DFT results

Compound  Space group  observed  Functional  Volume per atom [Å^3/atom]
PrOs4Si2  #65  -  DFT-PBE  16.4
MnPt3O7  #148  -  r2SCAN+U+rVV10  12.4
NaScS2  #166  -  DFT (r2SCAN)  20.1
Ti2PdCu  #59  -  DFT-PBE  15.0
CsCrO2  Pna21  -  r2SCAN+U+rVV10  18.2
NaBiCu2O4  #123  -  r2SCAN+rVV10  11.9
KSrMo8O12  #83  -  DFT (r2SCAN)  11.9
vacancy-ordered double perovskite rubidium hexachloroplumbate(IV)  -  volume = 29.63 Å³/atom (diffraction)  hybrid DFT (HSE06)  31.7